First-principles data

compound, symmetry, case, lab value, functional, remark, result
K2Co3PdO6, "C2/m, #12", -, -, r²SCAN, -, largest spin moment on one atom 2.580 μB
MnZn4S5, "P3m1, #156", -, -, r²SCAN, -, largest spin moment on one atom 4.404 μB
Tl2Mn2O3, "P4_32_12, #96", -, -, PBE+U, -, largest spin moment on one atom 4.510 μB
Ca3MnPtO6, "R-3c, #167", -, -, r²SCAN, -, largest spin moment on one atom 4.480 μB
Sr2Cr3MnO8, P21, -, -, r²SCAN, -, largest spin moment on one atom 4.410 μB
FePt3Pd2, "Pmmm, #47", -, -, PBEsol, -, largest spin moment on one atom 3.136 μB
LiMn2S4, "Fd-3m, #227", -2.25% uniaxial strain along [110], -, AM05, -, "largest spin moment on one atom 2.493 μB; energy relative to the unstrained cell 2.006 meV/atom; uniaxial stress, positive in tension -1.672 GPa"
NiTeO3, "Pnma, #62", -, "ordered moment 1.88 μB (for Ni, along b, 2.5 K, neutron powder diffraction)", r²SCAN, -, largest spin moment on one atom 1.650 μB
Sr2FeO3Cl, "P4/nmm, #129", spins alternating (100) planes, "Sr2FeO3Cl (P4/nmm): ordered moment 3.929 μB (for Fe, 4 K, neutron powder diffraction)", HSE06, -, largest spin moment on one atom 4.154 μB
CuSnO2, I4mm, -, -, PBE, doubtful, largest spin moment on one atom 0.131 μB
La4Al3FeO12, Im-3m, -1.2% biaxial strain in the (001) plane, -, PBE, -, "largest spin moment on one atom 0.896 μB; energy relative to the unstrained cell 0.352 meV/atom; mean in-plane stress, positive in tension -3.574 GPa"
CsCrSn3O8, "Cm, #8", -, -, PBE+U, -, largest spin moment on one atom 2.970 μB
CaRuO2Se, "P4/mmm, #123", at 15 GPa, -, LDA, doubtful, largest spin moment on one atom 0.000 μB
CaMn3Al9, "C2/m, #12", -, -, PBE, -, largest spin moment on one atom 1.680 μB
Na2Co3PdO6, C2/m, -, -, r²SCAN, -, largest spin moment on one atom 2.580 μB
Zn4V2O9, "P-3c1, #165", -, -, r²SCAN, -, largest spin moment on one atom 0.000 μB